C6H6OS4 (Cc): theory against experiment

Volume
- calculated, r2SCAN+rVV10: 12.56 Å³/atom
- experiment: 13.40 Å³/atom (293 K, diffraction)